When F substituting for O (site 2 of 3) in Li5TaO5 (space group C2/m) (10% F) is calculated with DFT (PBE), the lattice constant a is 9.852 Å, the lattice constant b is 4.034 Å, the lattice constant c is 5.936 Å, the mean distance from the doped site to its 6 nearest neighbours is 2.199 Å and the change in volume per atom is 1.441 %.

We ran DFT (PBEsol) on ordered Zr₀.₅Ti₀.₅Si (space group P2₁/m) and found that its lattice constant a is 5.140 Å, its lattice constant b is 3.696 Å and its lattice constant c is 6.737 Å.

When C substituting for N in wurtzite GaN (space group P63mc) (1 in 18) is calculated with DFT (PBE), the lattice constant a is 3.221 Å, the lattice constant c is 5.270 Å, the mean distance from the doped site to its 4 nearest neighbours is 1.972 Å and the change in volume per atom is 0.852 %.

When marcasite FeTe2 (space group Pnnm) is calculated with DFT (PBEsol), the lattice constant a is 5.174 Å, the lattice constant b is 6.162 Å, the lattice constant c is 3.834 Å, the density is 8.451 g/cm³, the mean distance to the nearest neighbour is 2.515 Å and the mean distance from Te to its 3 nearest neighbours is 2.524 Å. Experiment gives it a = 5.26 Å (ε, oP6, on the paper's own axes) and a density of 8.094 g/cm³ (frohbergite, X-ray).

We ran r2SCAN meta-GGA on Al₂GaAs₂Sb (space group P3m1) and found that its lattice constant a is 4.132 Å and its lattice constant c is 10.15 Å.

We ran DFT (PBEsol) on platinum-site silver (Ag_Pt) in PtPdSrAs₂ (space group Cmme) (1 in 6) and found that its lattice constant a is 6.268 Å, its lattice constant b is 6.292 Å, its lattice constant c is 9.996 Å, its mean distance from the doped site to its 5 nearest neighbours is 2.624 Å and its change in volume per atom is 0.826 %.

We ran DFT (PBEsol) on SnNiAg₂ (space group P4/nmm) and found that its lattice constant a is 4.194 Å, its lattice constant c is 7.330 Å, its density is 10.13 g/cm³, its mean distance to the nearest neighbour is 2.691 Å and its shortest distance between two atoms is 2.596 Å.

When Ni₇Fe₃Mn₂ (space group Fmmm) is calculated with r2SCAN meta-GGA, the lattice constant a is 5.224 Å, the lattice constant b is 6.744 Å and the lattice constant c is 15.67 Å.

We ran DFT (PBE) on zirconium on a lattice site (Zr_Nb) in bcc Nb (1 in 32) and found that its lattice constant a is 3.315 Å, its mean distance from the doped site to its 8 nearest neighbours is 2.925 Å and its change in volume per atom is 0.711 %.

When ordered Sn₀.₅Si₀.₅C (space group P3m1) is calculated with DFT (PBEsol), the lattice constant a is 3.323 Å and the lattice constant c is 16.42 Å.

We ran DFT (PBE) on strontium-site calcium (Ca_Sr) (site 1 of 2) in RuMoSr₂Ba₂O₈ (space group C2) (1 in 6) and found that its lattice constant a is 5.584 Å, its lattice constant b is 13.27 Å, its lattice constant c is 5.589 Å, its mean distance from the doped site to its 9 nearest neighbours is 2.694 Å and its change in volume per atom is -0.465 %.

When Al₆NiRh₃Ir₂ (space group Pmmm) is calculated with DFT (PBE), the lattice constant a is 2.994 Å, the lattice constant b is 4.237 Å, the lattice constant c is 12.68 Å, the density is 9.435 g/cm³, the mean distance to the nearest neighbour is 2.569 Å and the mean distance from Ir to its 8 nearest neighbours is 2.609 Å.

We ran r2SCAN meta-GGA on orthorhombic BaH₂ and found that its lattice constant a is 6.792 Å, its lattice constant b is 4.147 Å and its lattice constant c is 7.852 Å. In experiments on BaH2 (Pnma), a = 6.81, b = 4.168, c = 7.87 Å (powder X-ray diffraction, on the paper's own axes).

When ZnMnO₃ (space group R32) is calculated with DFT (PBEsol), the lattice constant a is 4.999 Å and the lattice constant c is 13.24 Å.

We ran DFT (PBEsol) on Ge2Si3C3Sn2 (space group Cm) and found that its lattice constant a is 6.218 Å, its lattice constant b is 3.590 Å and its lattice constant c is 15.03 Å.

When Pd₃P₂S₈ (space group P3̄m1) is calculated with PBE+D3(BJ), the lattice constant a is 6.793 Å and the lattice constant c is 7.262 Å. As measured, it has a = 6.836, c = 7.239 Å (diffraction).

When gallium-site lead (Pb_Ga) (site 2 of 3) in Ga₆AsN₅ (space group P31m) (1 in 18) is calculated with DFT (PBE), the lattice constant a is 5.867 Å, the lattice constant c is 5.541 Å, the mean distance from the doped site to its 4 nearest neighbours is 2.337 Å and the change in volume per atom is 3.276 %.

When ZnSiN₂ (space group R3m) is calculated with DFT (PBEsol), the lattice constant a is 3.059 Å and the lattice constant c is 15.49 Å.

When Ti₂ZrPb₃O₉ (space group Cmm2) is calculated with DFT (PBE), the lattice constant a is 5.574 Å, the lattice constant b is 16.72 Å and the lattice constant c is 4.594 Å.

We ran DFT (PBEsol) on ZrGa3 (space group I4/mmm) and found that its lattice constant a is 3.868 Å, its lattice constant c is 9.036 Å, its density is 7.378 g/cm³, its mean distance to the nearest neighbour is 2.735 Å and its shortest distance between two atoms is 2.735 Å. Measurements on it find a = 3.971, c = 8.729 Å (diffraction).

When an ultrathin sheet of Hf₃S₅Te is calculated with DFT (PBE), the lattice constant a is 3.713 Å, the lattice constant b is 9.773 Å, the mean distance to the nearest neighbour is 2.580 Å, the height between the outermost atoms is 3.398 Å and the mean distance from Te to its 3 nearest neighbours is 2.906 Å.

When tin-site indium (In_Sn) in ordered Sn₀.₅Ge₀.₅O₂ (space group I4̄m2) (1 in 5) is calculated with r2SCAN meta-GGA, the lattice constant a is 3.863 Å, the lattice constant c is 9.777 Å, the mean distance from the doped site to its 6 nearest neighbours is 2.125 Å and the change in volume per atom is 0.892 %.

When MoTiSSe₃ (space group P3m1) is calculated with PBE+D3(BJ), the lattice constant a is 3.316 Å and the lattice constant c is 12.37 Å.

When ordered Ba₀.₅Sr₀.₅TiO₃ (space group Cm) is calculated with DFT-LDA, the lattice constant a is 5.534 Å, the lattice constant b is 5.531 Å, the lattice constant c is 7.811 Å, the density is 5.788 g/cm³, the mean distance to the nearest neighbour is 2.068 Å and the mean distance from Sr to its 12 nearest neighbours is 2.733 Å.

We ran r2SCAN meta-GGA on ordered In₀.₅Al₀.₅P₀.₅As₀.₅ (space group R3m) and found that its lattice constant a is 4.095 Å and its lattice constant c is 20.02 Å.

We ran r2SCAN meta-GGA on germanium-site antimony (Sb_Ge) (next to 4 Ge) in ordered Si₀.₅Ge₀.₄Sn₀.₁ (space group Imm2) (1 in 20) and found that its lattice constant a is 3.994 Å, its lattice constant b is 3.999 Å, its lattice constant c is 28.34 Å, its mean distance from the doped site to its 4 nearest neighbours is 2.632 Å and its change in volume per atom is 0.790 %.

When InAl3N4 (space group P3m1) is calculated with DFT (PBE), the lattice constant a is 3.228 Å and the lattice constant c is 10.55 Å.

We ran DFT (PBEsol) on sulfur-site chlorine (Cl_S) in Al₂CS (space group R3m) (1 in 7) and found that its lattice constant a is 3.428 Å, its lattice constant c is 18.21 Å, its mean distance from the doped site to its 4 nearest neighbours is 2.523 Å and its change in volume per atom is 0.274 %.

We ran DFT-LDA on ordered Ga₀.₇₅Al₀.₂₅As (space group Cm) and found that its lattice constant a is 14.78 Å, its lattice constant b is 3.975 Å, its lattice constant c is 6.871 Å, its density is 4.981 g/cm³, its mean distance to the nearest neighbour is 2.435 Å and its β of the conventional cell is 117.7 °.

We ran DFT (PBE) on aluminum-site magnesium (Mg_Al) in ordered InGa₀.₅Al₀.₅O₃ (space group R3) (1 in 4) and found that its lattice constant a is 5.307 Å, its lattice constant c is 14.05 Å, its mean distance from the doped site to its 6 nearest neighbours is 2.106 Å and its change in volume per atom is 1.412 %.

When Si₂GeN₄ (space group P2₁/m) is calculated with DFT (PBE), the lattice constant a is 7.791 Å, the lattice constant b is 2.984 Å, the lattice constant c is 7.823 Å, the density is 3.883 g/cm³, the mean distance to the nearest neighbour is 1.757 Å and the β of the conventional cell is 119.6 °.

We ran DFT-LDA on carbon-site phosphorus (P_C) (next to 4 Mo) in MoSiC₂ (space group P3m1) (1 in 16) and found that its lattice constant a is 3.071 Å, its lattice constant c is 11.20 Å, its mean distance from the doped site to its 4 nearest neighbours is 2.295 Å and its change in volume per atom is 1.908 %.